| Compound | Symmetry | Case | Method | Remark | Result | measured |
|---|---|---|---|---|---|---|
| palladous bromide | Pnnm | temperature: 300 | Boltzmann equation in r2SCAN+rVV10 | relaxed again to a volume 8% smaller than its try's | κ_l,avg (300 K, phonon BTE, r2SCAN) 2.64 W m-1 K-1; lowest directional κ_L at 300 K (r2SCAN, phonon BTE) 0.47 W m-1 K-1; κ_L anisotropy (max/min) at 300 K from the r²SCAN phonon BTE 14.64; mean relative phonon linewidth at 300 K (BTE, r2SCAN) 3.13 %; Wigner coherence term as a fraction of the total lattice thermal conductivity at 300 K (r2SCAN, Boltzmann transport) 2.73 % | - |
| Mg₂TiO₃ | P1̄ | - | hybrid DFT (HSE06) | - | calculated electronic band gap 1.68 eV | - |
| CuBe2AlS4 | I-4 | temperature: 300, grain: 20 | Boltzmann equation in r2SCAN | - | κ_l,avg (300 K, phonon BTE, r2SCAN) 15.60 W m-1 K-1; lowest directional κ_L at 300 K (r2SCAN, phonon BTE) 15.59 W m-1 K-1; κ_L anisotropy (max/min) at 300 K from the r²SCAN phonon BTE 1.00; mean relative phonon linewidth at 300 K (BTE, r2SCAN) 0.94 %; Wigner coherence term as a fraction of the total lattice thermal conductivity at 300 K (r2SCAN, Boltzmann transport) 0.72 %; r²SCAN κ_l,avg at T = 300 K and grain size d = 20 nm 2.9 W m-1 K-1 | - |
| thortveitite-type Sc2Ge2O7 | C2/m | (111) surface | r2SCAN+rVV10 | - | surface energy γ 1.28 J/m² | - |
| TbPbSn₂ | P4/mmm | (212) facet | r2SCAN+rVV10 | - | work function Φ 3.87 eV | - |
| Ca4In2Te5 | R-3m | - | DFT (r2SCAN) | - | calculated electronic band gap 0.60 eV | - |
| Sc₂RuAl | Fm3̄m | - | DFT (r2SCAN) | - | compression modulus 118 GPa | - |
| Al₂GeO₅ | Cmcm | - | DFT (r2SCAN) | - | shear modulus G 108 GPa; elastic modulus 279 GPa | - |
| V₄O₉ | Pnma | (100) facet | DFT (r2SCAN) | - | work function Φ 6.41 eV | - |
| Fe₇Ge₃S₁₃ | Cc | - | hybrid DFT (HSE06) | - | calculated electronic band gap 2.22 eV | - |
| V₄ZnGa₉ | Cmmm | - | DFT (r2SCAN) | - | formation energy from the elements -0.28 eV atom⁻¹ | - |
| ScGe₂SbTe₆ | R3 | - | hybrid DFT (HSE06) | - | calculated minimum direct band gap 1.61 eV | - |
| MnCrSe₂ | C2/m | (201̄) facet | DFT (r2SCAN) | - | surface energy γ 0.50 J/m² | - |
| MgHf2N3 | Immm | (150) surface | DFT (r2SCAN) | - | surface energy γ 1.86 J/m² | - |
| orthorhombic magnesium silicon nitride | - | - | DFT (r2SCAN) | - | calculated electronic band gap 4.80 eV | band gap = 5.6 eV (wurtzite-type superstructure, orthorhombic, powder, X-ray absorption and emission spectroscopy) |
| BaMgZn₄ | P6/mmm | spin-orbit: if heavy | linear response in r2SCAN | - | EPC constant λ 0.45 | - |
| InGa2Ta3N8 | R-3m | - | r2SCANh | - | magnetic moment 0.00 Bohr magnetons per atom | - |
| Be₄Si₃P₂Se₃ | P4̄m2 | (100) facet | DFT (r2SCAN) | may be polar | surface energy γ 0.99 J/m² | - |
| GaGe | F4̄3m | - | DFT (r2SCAN) | - | magnetic moment 0.00 Bohr magnetons per atom | - |
| Hf4C3N | R-3m | - | DFT (r2SCAN) | - | magnetic moment 0.00 Bohr magnetons per atom | - |
| WBO3 | R-3c | temperature: 300 | r2SCAN+U | without scattering by spins | lattice thermal conductivity along the most conductive direction at 300 K (BTE, r2SCAN+U) 36.07 W m-1 K-1; average lattice thermal conductivity of the isotopically pure crystal at 300 K (BTE, r2SCAN+U) 36.05 W m-1 K-1; lattice thermal conductivity along the a axis at 300 K from the Boltzmann transport equation with r2SCAN+U 36.07 W m-1 K-1; lattice thermal conductivity along the b axis at 300 K (BTE, r2SCAN+U) 36.07 W m-1 K-1; lattice thermal conductivity along the c axis at 300 K (BTE, r2SCAN+U) 33.56 W m-1 K-1 | - |
| PtSeS | F-43m | - | r2SCAN+rVV10 | - | magnetic moment 0.00 Bohr magnetons per atom | - |
| MgCdGe₂P₄ | I4̄ | - | Boltzmann equation in the hybrid HSE06 | - | ratio of maximum to minimum directional lattice thermal conductivity at 300 K from the Boltzmann transport equation with HSE06 1.06; lowest principal lattice thermal conductivity (LTC) at 300 K from an HSE06 phonon BTE calculation 14.13 W m-1 K-1; mean relative phonon linewidth at 300 K (HSE06) 0.7 %; direction-averaged lattice thermal conductivity κ_lat at 300 K from the HSE06 phonon BTE 14.65 W m-1 K-1 | - |
| OsBeGe | P4/nmm | - | DFT (r2SCAN) | - | formation energy from the elements -0.08 eV atom⁻¹ | - |